First-principles data

PBE+D3 predicts that monoclinic ordered In0.5Ga0.5P0.75As0.25 (Cm) has a theoretical electronic band gap of 0.7 eV.
PBE0@PBE gives monoclinic GeSi2N4 (Pm) (+0.8% biaxial strain in the (001) plane) a theoretical electronic band gap of 5.6 eV.
revTPSS gives W2TiRuO8 (Cm) a theoretical electronic band gap of 0.0 eV.
B3LYP predicts that ZnTe (F-43m) has a theoretical electronic band gap of 2.2 eV. As measured, ZnTe (F-43m) has a band gap of 2.39 eV (2 K).
HSE06@PBE predicts that monoclinic InGa2Al3P6 (Cm) (+1.6% uniaxial strain along [001]) has a theoretical electronic band gap of 2.1 eV.
r²SCAN+D3(BJ) gives monoclinic ordered Hf0.5Zr0.5TaSe4 (P2/m) (+4.5% biaxial strain in the (001) plane, other dimensions held) a theoretical electronic band gap of 0.0 eV.
PBE gives trigonal SnGe3Si8 (P3m1) (-2% uniaxial strain along [0001]) (remark: doubtful: the gap is so narrow that the bands may be crossed or inverted) a theoretical electronic band gap of 0.0 eV.
r²SCAN+D4 gives triclinic In3As2Sb (P1) (+2.25% biaxial strain in the (010) plane, other dimensions held) a theoretical electronic band gap of 0.0 eV.
HSE06 predicts that HfTiS4 (Pc) has a theoretical electronic band gap of 1.3 eV.
r²SCAN gives trigonal ordered In0.5Ga0.5Sb (P3m1) (+2% biaxial strain in the (0001) plane) a theoretical electronic band gap of 0.0 eV. Experiment gives unstrained In0.5Ga0.5Sb (alloy, F-43m) a band gap of 0.34 eV.
PBEsol gives cubic ordered ZnTe0.75S0.25 (P-43m) (-2.4% biaxial strain in the (001) plane) a theoretical electronic band gap of 1.0 eV.
HSE06@PBE gives tetragonal Sr2HfSnO6 (P4/mmm) a theoretical electronic band gap of 4.5 eV.
r²SCAN predicts that orthorhombic Y2Sc3N5 (Immm) has a theoretical electronic band gap of 0.4 eV.
LDA predicts that trigonal In2AuSb3 (P-3m1) (on the lattice of In2GaSb3) has a theoretical electronic band gap of 0.0 eV.
PBEsol predicts that cubic LiCa2ReO6 (Fm-3m) has a theoretical electronic band gap of 1.7 eV.
GW (G0W0 from LDA) predicts that Al2PAs (P3m1) (+2.4% shear strain between [1-100] and [0001]) has a theoretical electronic band gap of 2.2 eV.
PBEsol gives monoclinic ordered HfTa0.5Nb0.5C2 (C2/m) (-3% biaxial strain in the (001) plane) a theoretical electronic band gap of 0.0 eV.
PBE predicts that zincblende Si0.5Ge0.5 (+1.8% shear strain between [110] and [001]) has a theoretical electronic band gap of 0.5 eV. Measurements on Si0.5Ge0.5 (alloy, amorphous) find an optical gap of 1.45 eV (film, hydrogenated a-Si,Ge:H, about 50 at.% Ge, glow discharge, Tauc plot).
PBE0 predicts that tetragonal LuTaS4 (P-4m2) (remark: doubtful: the step to a band edge, which was taken from another method's bands, may not hold here) has a theoretical electronic band gap of 1.1 eV.
HSE06@PBE predicts that monoclinic Mg5ZnS6 (C2/m) (+2% uniaxial strain along [100], other dimensions held) has a theoretical electronic band gap of 2.8 eV.
HSE06@PBE predicts that ilmenite-type NaNbO3 (R-3) (+2% uniaxial strain along [11-20]) has a theoretical electronic band gap of 5.9 eV. Experiment gives unstrained NaNbO3 (perovskite, Pbcm) a band gap of 3.3 eV.
HSE06@PBE predicts that rutile GeO2 (P42/mnm) (-1.5% uniaxial strain along [001]) has a theoretical electronic band gap of 3.6 eV. Experiment gives unstrained GeO2 (rutile, P42/mnm) a band gap of 4.6 eV.
r²SCAN predicts that rhombohedral Ga2CS (R3m) has a theoretical electronic band gap of 1.2 eV.
HSEsol gives orthorhombic BaTiO3 (+2.4% biaxial strain in the (001) plane) a theoretical electronic band gap of 3.5 eV. In experiments on unstrained BaTiO3 (tetragonal perovskite), the band gap is 3.2 eV (approximate value).
LDA predicts that a sheet of Hf3TaS3Se5 (+0.5% biaxial strain in its plane) has a theoretical electronic band gap of 0.0 eV.
HSE06@PBE predicts that monoclinic BaPbZr2O6 (Cm) has a theoretical electronic band gap of 5.1 eV.
PBEsol gives orthorhombic Hf2WVO8 (Cmmm) (+2% biaxial strain in the (100) plane, other dimensions held) a theoretical electronic band gap of 0.0 eV.
HSE06@PBE gives monoclinic ordered W0.5Mo0.5Se1.75Te0.25 (Cm) (+0.75% biaxial strain in the (100) plane) a theoretical electronic band gap of 1.3 eV.
PBE0@PBE gives a two-dimensional crystal of GaS (+6% uniaxial strain in its plane, at right angles to a shortest lattice vector, other dimensions held) a theoretical electronic band gap of 3.1 eV.
PBEsol gives orthorhombic Pt3Ge2 (Cmcm) (+1.2% uniaxial strain along [010]) a theoretical electronic band gap of 0.0 eV.
r²SCAN+D3(BJ) predicts that β-SiBr4 (+1.5% biaxial strain in the (100) plane, other dimensions held) has a theoretical electronic band gap of 4.7 eV.
rev-vdW-DF2 predicts that trigonal NbMo3S7Se (P3m1) (+1% biaxial strain in the (0001) plane, other dimensions held) has a theoretical electronic band gap of 0.0 eV.